With HSE06@PBE, we obtain for Sb4Se3Te3 [Pm] a calculated direct gap E_g,dir of 1.036 eV.
With HSE06@PBE, we obtain for the (1 1 0) surface plane of zincblende aluminium phosphide [F-43m, cubic] (7.7 Å thick film) a calculated direct gap E_g,dir of 2.555 eV. Measurements on bulk AlP (F-43m) find a smallest direct gap of 3.6 eV (298 K).
Calculations on the (10-10) surface plane of K2TiF6 (potassium fluorotitanate) [P-3m1, trigonal] (19.8 Å thick film) with r2SCANh yield a calculated direct gap E_g,dir of 6.566 eV.
With WC, we obtain for the (0001) surface of α-quartz SiO2 [P3221] (7.3 Å film) a calculated direct gap E_g,dir of 3.708 eV. As measured, bulk SiO2 (P42/mnm) has an optical gap of 8.75 eV (single crystal, 290 K, optical absorption threshold).
Calculations on a (10-11) film of NaNbO3 (sodium niobium oxide) (roughly 9 angstroms thick) with PBE yield a calculated direct gap E_g,dir of 3.970 eV.
Calculations on rocksalt quicklime [Fm-3m, cubic] with HSE06@PBE yield a calculated direct gap E_g,dir of 6.020 eV. In the lab, it shows a smallest direct gap of 6.88 eV (NaCl type, single crystal, 2 K, direct gap at X point).
Calculations on the (1 1 0) surface plane of BiCoTi [F-43m, cubic] (10.5 Å thick film) with r2SCAN yield a calculated direct gap E_g,dir of 0.334 eV.
With PBE, we obtain for the (1 0 0) surface plane of AgTe2Y [P-42_1m, tetragonal] (13.8 Å thick film) a calculated direct gap E_g,dir of 0.880 eV.
Calculations on a sheet of rucklidgeite (PbBi2Te4) [R-3m] (1 layer) with HSE06 yield a calculated direct gap E_g,dir of 1.698 eV.
Calculations on the (0 1 0) surface plane of β-digallium triselenide [Cc, monoclinic] (5.8 Å thick film) with PBE+D3(BJ) yield a calculated direct gap E_g,dir of 1.562 eV. Experimentally, bulk Ga2Se3 (β, Cc) has a band gap of 1.98 eV (300 K, electrical).
With PBE, we obtain for the (11-20) surface plane of MgO4Zn3 [P3m1, trigonal] (4.9 Å thick film) a calculated direct gap E_g,dir of 1.915 eV. As measured, MgO4Zn3 (alloy, P63mc) has a band gap of 3.83 eV (film, optical absorption).
With LDA, we obtain for a sheet of FeOCl-type hafnium nitride chloride (2 monolayers) a calculated direct gap E_g,dir of 2.015 eV. In the lab, bulk HfNCl (R-3m) shows a smallest direct gap of 4.0 eV (powder, optical spectroscopy).